Calculated properties

formula	space group	system	method	remark	result	measured
AlSCl	R3m, #160	-	DFT-LDA	-	shear modulus (Hill average) 18.09 GPa; Young's modulus (Hill average) 45.91 GPa; elastic constant C11 96.85 GPa; elastic constant C12 26.88 GPa; elastic constant C13 10.61 GPa	-
chalcopyrite CdSnAs<sub>2</sub>	I-42d, #122	-0.75% (110) biaxial strain	mTASK	-	median energy of the optical transitions 4.005 eV	-
ordered RbO<sub>2</sub>I<sub>0.25</sub>Cl<sub>0.75</sub>	Imm2, #44	+2% axial strain in the [010] direction	DFT (r2SCAN)	-	longest distance from O to its first shell of neighbours 1.869 Å; mean transverse strain -0.423 %	-
Ta3Cr2Mo4	P-3m1	+2.25% uniaxial strain along [1-100]	DFT (PBEsol)	-	volume 15.3 Å³/atom	-
BaFePtO<sub>6</sub>	P-31c, #163	at the lattice parameters of BaRuPtO<sub>6</sub>	DFT (r2SCAN)	-	mean distance to the nearest neighbour 1.983 Å; mean distance from the Fe site to its 6 nearest neighbours 1.877 Å	-
BaCuSb	P6<sub>3</sub>/mmc, #194	-	DFT (r2SCAN)	-	volume 29.4 Å³/atom	-
V7Rh	I4/mmm	-2% biaxial strain in the (001) plane	DFT (r2SCAN)	-	strain normal to the (001) plane 1.843 %	-
MgFeRh4Al2	P4/mmm	-	MACE-MPA-0 (machine-learned potential)	-	formation energy -0.75 eV/atom	-
CoNi<sub>5</sub>S<sub>8</sub>	F-43m, #216	ε = +2.4% along [110], all other strain components zero	PET-MAD-S 1.6 (machine-learned potential)	-	energy relative to the unstrained cell 5.175 meV/atom; uniaxial stress, positive in tension 4.601 GPa	-
Ti<sub>3</sub>NbSi<sub>2</sub>	Cmme, #67	-	OFR2	-	density of states within about 0.4 eV of the Fermi level 0.622 states/eV per atom	-
Hf<sub>2</sub>W<sub>2</sub>C<sub>3</sub>	C2/m, #12	-	DFT (r2SCAN)	-	mean distance from the W site to its 4 nearest neighbours 2.128 Å	-
PdSe6Br2	P-1	-	r²SCAN+rVV10	-	shear modulus (Hill average) 10.17 GPa; Young's modulus (Hill average) 26.27 GPa; Poisson's ratio (Hill average) 0.292	-
LaBi2	Cmce	-	DFT (PBEsol)	-	density 9.694 g/cm³; mean distance to the nearest neighbour 3.193 Å; lattice constant a 6.552 Å; lattice constant b 6.451 Å; lattice constant c 18.05 Å; shortest distance from Bi to another atom 3.086 Å	-
PbO2	Pnma	-0.75% biaxial strain in the (010) plane	hybrid DFT (HSE06)	doubtful	calculated smallest direct gap 0.578 eV	-
Ta<sub>10</sub>Nb<sub>3</sub>	P-1, #2	pressure: 12 GPa	DFT (r2SCAN)	-	longest distance from Nb to its first shell of neighbours 2.815 Å; change in volume -5.423 %	-
C<sub>12</sub>H<sub>11</sub>Cl<sub>3</sub>CoN<sub>6</sub>	P-1, #2	pressure: 1 GPa	r²SCAN+D3(BJ)	-	volume 11.0 Å³/atom	C12H11Cl3CoN6 (P-1) at ambient pressure: volume 11.87 Å³/atom (100 K, diffraction)
La2YO2	I4/mmm	+3.6% uniaxial strain along [100], other dimensions held	DFT (PBEsol)	-	density of states within about 0.2 eV of the Fermi level 1.466 states/eV per atom; energy relative to the unstrained cell 9.346 meV/atom; uniaxial stress, positive in tension 2.933 GPa	-
ordered ZnS<sub>0.5</sub>Se<sub>0.25</sub>Te<sub>0.25</sub>	Ama2, #40	-	DFT (r2SCAN)	-	hole mass (harmonic mean over directions) 0.300 m_e; energy relative to the I-42m order 11.17 meV/atom	-
C<sub>2</sub>F<sub>6</sub>Hg<sub>2</sub>O<sub>6</sub>S<sub>2</sub>	P-1, #2	pressure: 1.5 GPa	optB88-vdW	-	calculated band gap 3.09 eV	-
YTiAu<sub>6</sub>	P1, #1	ordering with P1 symmetry, 67% of pairs unlike	SG4	doubtful: it includes the strain energy of another functional's geometry	formation energy -0.51 eV/atom	-
SbAs3Se6	P21/m	-1.6% uniaxial strain along [100]	HSE06+D3	-	calculated band gap 0.88 eV	-
Na<sub>2</sub>ScBiSe<sub>2</sub>S<sub>2</sub>	P2/m, #10	+1% (001) biaxial strain	hybrid DFT (HSE06)	-	volume 23.9 Å³/atom	-
Ag<sub>2</sub>InBi<sub>3</sub>	Amm2, #38	-	DFT (r2SCAN)	-	lattice constant a 3.445 Å; lattice constant b 5.090 Å; lattice constant c 18.22 Å; density 9.950 g/cm³; mean distance to the nearest neighbour 2.992 Å	-
AlIn<sub>3</sub>N<sub>3</sub>As	Pm, #6	-	OFR2	-	density of states within about 0.2 eV of the Fermi level 0.094 states/eV per atom	-
TbYIn<sub>2</sub>Al<sub>4</sub>	P4/mmm, #123	-	LDA+U	-	density of states within about 0.2 eV of the Fermi level 0.410 states/eV per atom; spin polarisation near the Fermi level -4.47 %; largest spin moment on one atom 5.968 μB	-
Ir<sub>4</sub>Cd<sub>3</sub>Si	I4/mmm, #139	-	PET-MAD-S 1.6 (machine-learned potential)	without LO-TO splitting	highest zone-center phonon frequency 259 cm-1	-
ordered VMn<sub>2</sub>Ge<sub>0.5</sub>Si<sub>0.5</sub>	P4/mmm, #123	-	hybrid DFT (HSE06)	-	elastic constant C33 460.4 GPa; elastic constant C44 98.88 GPa; Poisson's ratio (Hill average) 0.293; longitudinal speed of sound in a polycrystal 7.430 km/s; transverse speed of sound in a polycrystal 4.017 km/s; elastic Debye temperature 595.6 K	-
AgAlSTe	C2, #5	C2 configuration	DFT (PBEsol)	-	volume 24.7 Å³/atom	-
Pt<sub>5</sub>Cu<sub>2</sub>Al<sub>7</sub>	Cmmm, #65	-2.4% (001) biaxial strain	DFT (PBEsol)	-	density of states within about 0.4 eV of the Fermi level 0.257 states/eV per atom; mean in-plane stress, positive in tension -3.846 GPa	-
Hf<sub>2</sub>V<sub>3</sub>Fe	R-3m, #166	-	DFT (r2SCAN)	-	density of states within about 0.2 eV of the Fermi level 0.941 states/eV per atom	-
Ga3N2As	R32	-	hybrid DFT (HSE06)	-	calculated band gap 2.45 eV	-
C<sub>17</sub>H<sub>22</sub>B<sub>10</sub>	P-1, #2	-	DD-RSH-CAM	-	calculated band gap 3.76 eV	-